Simulation summary

| Compound | Symmetry | Theory | Average volume per atom [Å³ per atom] | experiment |
|---|---|---|---|---|
| NbSeF9 | R3, rhombohedral | r2SCAN+rVV10 | 15 | volume 16.45 Å³/atom (diffraction) |